First-principles data

HSE06 hybrid DFT gives cadmium metaarsenate (CdAs2O6) (P-31m, No. 162) a calculated bandgap of 4.16 eV.

HSE06 hybrid DFT gives ordered Zr0.4Ti0.6GeO3 (Pmm2, No. 25) a calculated bandgap of 1.97 eV.

G0W0 with spin-orbit coupling gives tribarium silicate (Ba3SiO5) (I4/mcm, No. 140) a calculated bandgap of 5.66 eV.

r2SCAN+U gives PbNi7Ta16O48 (P-1, No. 2) a calculated bandgap of 2.44 eV.

HSE06 hybrid DFT predicts that Sn2As2Te5 (P-3m1, No. 164) (remark: without spin-orbit coupling) has a calculated bandgap of 0.24 eV.

DD-r2SCANH with spin-orbit coupling predicts that Ag2CdSiSe3S (Cm, No. 8) has a calculated bandgap of 1.78 eV.

r2SCAN meta-GGA gives Sm3ThN4 (Cmmm, No. 65) (remark: 4f levels left out) a calculated bandgap of 0.00 eV.

r2SCAN meta-GGA gives CuAl (Pm-3m, No. 221) (non-spin-polarized) a calculated bandgap of 0.00 eV. Measurements on CuAl (C2/m) find a band gap of 0 eV (metallic, no gap).

r2SCAN meta-GGA predicts that Fe14CoGe (Cmmm) has a calculated bandgap of 0.00 eV.

HSE06 hybrid DFT gives wurtzite-derived Zn3WN4 a calculated bandgap of 3.88 eV. In experiments on Zn3WN4 (Pmn21), the band gap is 4.0 eV (powder, diffuse reflectance).

HSE06 hybrid DFT predicts that gallium iodate (Ga(IO3)3) (P6_3, No. 173) has a calculated bandgap of 5.06 eV. Experiment gives it an optical gap of 3.94 eV (at an unstated temperature, by optical measurement).

r2SCAN+rVV10 predicts that FeIn3 (P4_2/mnm, No. 136) has a calculated bandgap of 0.00 eV.